According to DFT-r2SCAN, MnNi5Al4 in P4/mmm (remark: metallic, and in good metals electrons carry most of the heat) has a bulk over shear modulus of 2.40, a longitudinal sound speed of 6.46 km/s, a transverse sound speed of 3.35 km/s, a mean sound speed of 3.75 km/s, a Debye temperature of 489 K and a minimum lattice thermal conductivity of 1.4 W/(m K).
According to DFT-r2SCAN, tetragonal ThPt2B2C in I4/mmm, No. 139 (remark: metallic, and in good metals electrons carry most of the heat) has a bulk over shear modulus of 2.28, a longitudinal sound speed of 5.17 km/s, a transverse sound speed of 2.72 km/s, a mean sound speed of 3.04 km/s, a Debye temperature of 382 K and a minimum lattice thermal conductivity of 1.1 W/(m K). Experiment gives ThPt2B2C (I4/mmm) a Debye temperature of 330 K (calorimetric, low-temperature normal-state specific heat).
At the DFT-r2SCAN level, tetragonal Ca4As2S in I-42d, No. 122 shows a bulk over shear modulus of 1.62, a longitudinal sound speed of 5.11 km/s, a transverse sound speed of 2.98 km/s, a mean sound speed of 3.30 km/s, a Debye temperature of 338 K and a minimum lattice thermal conductivity of 0.73 W/(m K).
According to DFT-r2SCAN, trigonal Na2SO3 in P-3, No. 147 has a bulk over shear modulus of 2.03, a longitudinal sound speed of 5.38 km/s, a transverse sound speed of 2.93 km/s, a mean sound speed of 3.27 km/s, a Debye temperature of 414 K and a minimum lattice thermal conductivity of 1.1 W/(m K).
At the r2SCAN+rVV10 level, orthorhombic Sr2MnSnSe5 in Cmc21, No. 36 shows a bulk over shear modulus of 2.11, a longitudinal sound speed of 3.51 km/s, a transverse sound speed of 1.89 km/s, a mean sound speed of 2.11 km/s, a Debye temperature of 211 K and a minimum lattice thermal conductivity of 0.46 W/(m K).
At the r2SCAN+U level, monoclinic LiFeMoO4Cl in P21/m, No. 11 shows a bulk over shear modulus of 2.33, a longitudinal sound speed of 5.10 km/s, a transverse sound speed of 2.67 km/s, a mean sound speed of 2.98 km/s, a Debye temperature of 357 K and a minimum lattice thermal conductivity of 0.94 W/(m K).
At the r2SCAN+U level, tetragonal CrSnIrO6 in P42nm, No. 102 shows a bulk over shear modulus of 2.14, a longitudinal sound speed of 6.92 km/s, a transverse sound speed of 3.71 km/s, a mean sound speed of 4.14 km/s, a Debye temperature of 556 K and a minimum lattice thermal conductivity of 1.6 W/(m K).
According to r2SCAN+rVV10, rhombohedral Ti2AsTe2 in R-3m, No. 166 (remark: metallic, and in good metals electrons carry most of the heat) has a bulk over shear modulus of 1.60, a longitudinal sound speed of 3.64 km/s, a transverse sound speed of 2.12 km/s, a mean sound speed of 2.35 km/s, a Debye temperature of 246 K and a minimum lattice thermal conductivity of 0.54 W/(m K).
At the DFT-r2SCAN level, monoclinic BaGa2Ge2O8 in P21/c, No. 14 shows a bulk over shear modulus of 2.43, a longitudinal sound speed of 4.75 km/s, a transverse sound speed of 2.45 km/s, a mean sound speed of 2.74 km/s, a Debye temperature of 325 K and a minimum lattice thermal conductivity of 0.85 W/(m K).
At the DFT-r2SCAN level, tetragonal Y2Rh4ZnGa3 in P-4m2, No. 115 (remark: metallic, and in good metals electrons carry most of the heat) shows a bulk over shear modulus of 5.04, a longitudinal sound speed of 4.58 km/s, a transverse sound speed of 1.82 km/s, a mean sound speed of 2.06 km/s, a Debye temperature of 235 K and a minimum lattice thermal conductivity of 0.67 W/(m K).
At the DFT-r2SCAN level, GdS2 in P21/c shows a bulk over shear modulus of 1.79, a longitudinal sound speed of 4.94 km/s, a transverse sound speed of 2.80 km/s, a mean sound speed of 3.11 km/s, a Debye temperature of 337 K and a minimum lattice thermal conductivity of 0.78 W/(m K).
According to DFT-r2SCAN, tetragonal Mn2CoInC in P4/mmm, No. 123 (remark: metallic, and in good metals electrons carry most of the heat) has a bulk over shear modulus of 1.84, a longitudinal sound speed of 5.78 km/s, a transverse sound speed of 3.24 km/s, a mean sound speed of 3.61 km/s, a Debye temperature of 460 K and a minimum lattice thermal conductivity of 1.2 W/(m K).
At the DFT-r2SCAN level, orthorhombic LaFeSi2 in Cmcm, No. 63 (remark: metallic, and in good metals electrons carry most of the heat) shows a bulk over shear modulus of 1.40, a longitudinal sound speed of 5.79 km/s, a transverse sound speed of 3.50 km/s, a mean sound speed of 3.87 km/s, a Debye temperature of 435 K and a minimum lattice thermal conductivity of 1.0 W/(m K).
According to DFT-r2SCAN, tetragonal TiRh2Pt in P4/mmm, No. 123 (remark: metallic, and in good metals electrons carry most of the heat) has a bulk over shear modulus of 1.72, a longitudinal sound speed of 5.93 km/s, a transverse sound speed of 3.40 km/s, a mean sound speed of 3.77 km/s, a Debye temperature of 463 K and a minimum lattice thermal conductivity of 1.2 W/(m K).
According to DFT-r2SCAN, orthorhombic MnPS in Pmn21, No. 31 (remark: metallic, and in good metals electrons carry most of the heat) has a bulk over shear modulus of 1.53, a longitudinal sound speed of 5.54 km/s, a transverse sound speed of 3.27 km/s, a mean sound speed of 3.63 km/s, a Debye temperature of 416 K and a minimum lattice thermal conductivity of 1.0 W/(m K).
According to DFT-r2SCAN, CaPtAl in Pbcm (remark: metallic, and in good metals electrons carry most of the heat) has a bulk over shear modulus of 2.33, a longitudinal sound speed of 4.21 km/s, a transverse sound speed of 2.20 km/s, a mean sound speed of 2.46 km/s, a Debye temperature of 267 K and a minimum lattice thermal conductivity of 0.63 W/(m K).
At the DFT-r2SCAN level, alpha-ZnP2O6 shows a bulk over shear modulus of 1.91, a longitudinal sound speed of 6.37 km/s, a transverse sound speed of 3.54 km/s, a mean sound speed of 3.94 km/s, a Debye temperature of 522 K and a minimum lattice thermal conductivity of 1.5 W/(m K).
At the DFT-r2SCAN level, orthorhombic YRhCu4 in Cmmm, No. 65 (remark: metallic, and in good metals electrons carry most of the heat) shows a bulk over shear modulus of 2.36, a longitudinal sound speed of 5.15 km/s, a transverse sound speed of 2.68 km/s, a mean sound speed of 3.00 km/s, a Debye temperature of 364 K and a minimum lattice thermal conductivity of 0.97 W/(m K).
At the r2SCAN+rVV10 level, orthorhombic Ba2SrTe3 in Immm, No. 71 shows a bulk over shear modulus of 1.70, a longitudinal sound speed of 3.46 km/s, a transverse sound speed of 1.99 km/s, a mean sound speed of 2.21 km/s, a Debye temperature of 190 K and a minimum lattice thermal conductivity of 0.35 W/(m K).
According to r2SCAN+rVV10, rhombohedral CaMgTe2 in R-3m, No. 166 has a bulk over shear modulus of 1.63, a longitudinal sound speed of 4.28 km/s, a transverse sound speed of 2.49 km/s, a mean sound speed of 2.76 km/s, a Debye temperature of 268 K and a minimum lattice thermal conductivity of 0.55 W/(m K).
At the DFT-r2SCAN level, orthorhombic Sc2Nb3Si4 in Pnma, No. 62 (remark: metallic, and in good metals electrons carry most of the heat) shows a bulk over shear modulus of 1.49, a longitudinal sound speed of 7.45 km/s, a transverse sound speed of 4.43 km/s, a mean sound speed of 4.91 km/s, a Debye temperature of 570 K and a minimum lattice thermal conductivity of 1.4 W/(m K).
According to DFT-r2SCAN, Ta4In in C2/m (remark: metallic, and in good metals electrons carry most of the heat) has a bulk over shear modulus of 2.91, a longitudinal sound speed of 4.15 km/s, a transverse sound speed of 2.02 km/s, a mean sound speed of 2.27 km/s, a Debye temperature of 254 K and a minimum lattice thermal conductivity of 0.65 W/(m K).
According to r2SCAN+rVV10, cubic Na3SbTe3 in P213, No. 198 has a bulk over shear modulus of 1.90, a longitudinal sound speed of 2.67 km/s, a transverse sound speed of 1.49 km/s, a mean sound speed of 1.65 km/s, a Debye temperature of 157 K and a minimum lattice thermal conductivity of 0.32 W/(m K).
At the DFT-r2SCAN level, orthorhombic Cu2Ta3S6 in Cmc21, No. 36 (remark: metallic, and in good metals electrons carry most of the heat) shows a bulk over shear modulus of 1.84, a longitudinal sound speed of 4.94 km/s, a transverse sound speed of 2.77 km/s, a mean sound speed of 3.08 km/s, a Debye temperature of 355 K and a minimum lattice thermal conductivity of 0.87 W/(m K).